DFT results

tetragonal V4SrK2O12 (P4/nbm, tetragonal) | DFT-r2SCAN | volume 16.7 Å³ per atom [experiment: volume 16.75 Å³/atom (diffraction)]
orthorhombic Ir3RuSi2 (Pmc21, orthorhombic) | DFT-r2SCAN | volume 13.3 Å³ per atom
trigonal PaInKCl6 (P-31c, trigonal) | r2SCAN+rVV10 | volume 33.5 Å³ per atom
tetragonal Bi2AgNaS4 (I-4m2, tetragonal) | DFT-r2SCAN | volume 22.9 Å³ per atom
monoclinic Sc2TmLi3Se6 (C2/m, monoclinic) | DFT-r2SCAN | volume 21.2 Å³ per atom
tetragonal Cd2La2AsPO2 (P4mm, tetragonal) | DFT-r2SCAN | volume 20.4 Å³ per atom
monoclinic ZnNi4Co2 (C2/m, monoclinic) | DFT-r2SCAN | volume 10.9 Å³ per atom
tetragonal SnCdCs2Se4 (I-42m, tetragonal) | r2SCAN+rVV10 | volume 32.8 Å³ per atom